First-principles data

According to PBE+D3, trigonal PbSn2C3 (space group P3m1) has a volume per atom of 17.1 Å³ per atom.

According to PBE, trigonal Zn4S3Se (space group P3m1) ((0001) plane strained biaxially by +1%) has a volume per atom of 21.3 Å³ per atom.

At the PET-OMat-S (machine-learned potential) level, tetragonal Mn2AuIn (space group P4/mmm) shows a volume per atom of 17.4 Å³ per atom.

At the r2SCAN+D3(BJ) level, MgSiSb2 (space group P3m1) shows a volume per atom of 30.2 Å³ per atom.

At the PBE level, SiC (space group R-3m) (+1.6% uniaxial strain along [11-20]) shows a volume per atom of 11.2 Å³ per atom. In the lab, unstrained SiC (R3m) shows a volume of 10.33 Å³/atom (diffraction).

At the PBEsol level, rhombohedral BaSrF2Br2 (space group R-3m) shows a volume per atom of 28.0 Å³ per atom.

At the MACE-MPA-0 (machine-learned potential) level, tetragonal Hf2ZrSiO8 (space group P-4m2) shows a volume per atom of 11.0 Å³ per atom.

According to PBE, SnWO5 (space group I4mm) (at 2 GPa) has a volume per atom of 18.8 Å³ per atom.

According to CHGNet 0.3.0 (machine-learned potential), spinel cadmium selenochromite (space group Fd-3m) has a volume per atom of 22.9 Å³ per atom. Measurements on it find a volume of 22.12 Å³/atom (diffraction).

At the revPBE+D3(BJ) level, rhombohedral Hg2PCl (space group R3m) shows a volume per atom of 28.2 Å³ per atom.

According to PET-OMat-S (machine-learned potential), hexagonal GaAlN2 (space group P-6m2) has a volume per atom of 10.7 Å³ per atom.

According to r2SCAN, hexagonal Pt6TiSi2 (space group P-6) ((0001) plane strained biaxially by -1%) has a volume per atom of 14.9 Å³ per atom.

According to PBEsol, trigonal CdSiMoO6 (space group P312) (+1.2% uniaxial deformation along [1-100]) has a volume per atom of 11.2 Å³ per atom.

At the PBE level, MgZn2O3 (space group Imm2) (+1% uniaxial strain along [010]) shows a volume per atom of 12.3 Å³ per atom.

At the PBE level, rhombohedral Cd2SSe (space group R-3m) shows a volume per atom of 22.2 Å³ per atom.

At the optB88-vdW level, trigonal Al2NP (space group P3m1) shows a volume per atom of 15.3 Å³ per atom.